[PBEsol] zero-dimensional perovskite PbCs4Br6: lattice constant a = 13.597 Å, lattice constant c = 17.142 Å [lab value: a = 13.695, c = 17.303 Å (single crystal, single-crystal X-ray diffraction)]
[B3LYP] Pr2Te4O11 [C2/c]: volume = 17 Å³/atom [lab value: volume 14.89 Å³/atom (diffraction)]
[BEEF-vdW] MoNa2O4 [Fd-3m]: volume = 14 Å³/atom [lab value: volume 13.50 Å³/atom (298 K, diffraction)]
[PET-MAD (a learned potential that was trained on r2SCAN), at its own relaxed structure and not DFT's] orpiment (As2S3) [P2_1/c]: formation energy = -0.2 eV/atom [lab value: formation enthalpy -91.61 kJ/mol, or -0.1899 eV/atom (298 K, fluorine bomb calorimetry)]
[rVV10] orthorhombic SnSe [Pnma]: elastic constant C33 = 35.4 GPa, elastic constant C44 = 29.7 GPa, elastic constant C66 = 10.8 GPa
[revPBE+D3] CoZr2 [I4/mcm]: lattice constant a = 6.249 Å, lattice constant c = 5.342 Å [lab value: a = 6.36, c = 5.509 Å (polycrystal, powder XRD)]
[HSE06] EuO [Fm-3m]: spin moment of Eu = 6.78 μB [lab value: ordered moment 6.9 μB (rock salt, for Eu)]
[vdW-DF-cx] chalcopyrite InCuS2 [I-42d]: lattice constant a = 5.506 Å, lattice constant c = 11.102 Å [lab value: a = 5.523, c = 11.125 Å (single crystal, powder X-ray diffraction)]
[BLYP] type-II clathrate Na3Si17: lattice constant a = 14.989 Å [lab value: a = 14.717 Å (single crystal, X-ray diffraction from)]
[vdW-DF3-opt2] calomel (HgCl): lattice constant a = 4.460 Å, lattice constant c = 11.015 Å [lab value: a = 4.459, c = 11 Å (tetragonal)]
[revPBE] NH4Cl [P-43m]: computed least direct gap = 4.79 eV
[RPBE] Fe2BP3O12 [P6_3/m]: computed band gap = 1.4 eV
[HSE06+D3] Al3SrLiN4 [P-1]: lattice constant a = 5.757 Å, lattice constant b = 7.369 Å, lattice constant c = 9.792 Å, cell angle α = 83.47 degrees, cell angle β = 76.77 degrees, cell angle γ = 79.55 degrees
[BLYP] TbVO4 [I41/amd] (remark: 4f levels left out): computed least direct gap = 2.85 eV
[r2SCAN+D3] rock-salt LaTe: volume = 34 Å³/atom [lab value: volume 33.11 Å³/atom (diffraction)]
[PBEsol] Mo2S3 [P2_1/m]: spin moment of Mo = 0.00 μB